Simulation summary

| Crystal | Space group | Theory | Enthalpy of formation [eV per atom] | observed |
|---|---|---|---|---|
| NaBa2Cu3S5 | C2/m | r²SCAN+D4 | -1.2 | - |
| Rb3Sb2Br9 | P-3m1, no. 164 | RPBE | -1.2 | - |
| B2 ZrCo | Pm-3m | vdW-DF2 | -0.4 | formation enthalpy = -71.6 kJ/mol (298 K, direct synthesis calorimetry) |
| HfAu | P4/nmm, no. 129 | AM05 | -0.6 | - |
| orthorhombic bismuth niobate | - | B3LYP | -2.3 | - |
| B2 ScRh | Pm-3m, no. 221 | PBE+D3 | -1.0 | formation enthalpy = -189 kJ/mol, or -0.9794 eV/atom (powder, direct synthesis calorimetry) |
| Pb5(PO4)3Cl | P63/m | PBE+D3 | -1.9 | - |
| β-lithium aluminide | Fd-3m, no. 227 | PBE | -0.2 | formation enthalpy = -48.6 kJ/mol (experimental value quoted from Barin's thermochemical tables) |
| zincblende zinc sulphide | F-43m, no. 216 | optB88-vdW | -0.9 | formation enthalpy = -205 kJ/mol, or -1.06 eV/atom (zincblende, 298 K) |
| K2NiF4-type distrontium ruthenate | - | r²SCAN+D4 | -2.4 | - |
| tetragonal barium molybdate | - | r²SCAN+rVV10 | -2.8 | formation enthalpy = -373.8 kcal/mol, or -2.702 eV/atom (298 K) |
| NaAsS2 | P2_1/c, no. 14 | r²SCANh | -0.7 | - |
| manganese(II) sulfate (MnSO4) | Cmcm, no. 63 | r²SCAN+rVV10 | -1.8 | formation enthalpy = -254.5 kcal/mol, or -1.839 eV/atom (298 K) |
| B2 LuIr | Pm-3m, no. 221 | vdW-DF3-opt2 | -0.9 | formation enthalpy = -171 kJ/mol, or -0.886 eV/atom (298 K, high temperature calorimetry) |
| GdAgGe | P-62m | B3LYP | -0.6 | - |
| NbAu2 | P6/mmm, no. 191 | r²SCAN+D3 | -0.2 | - |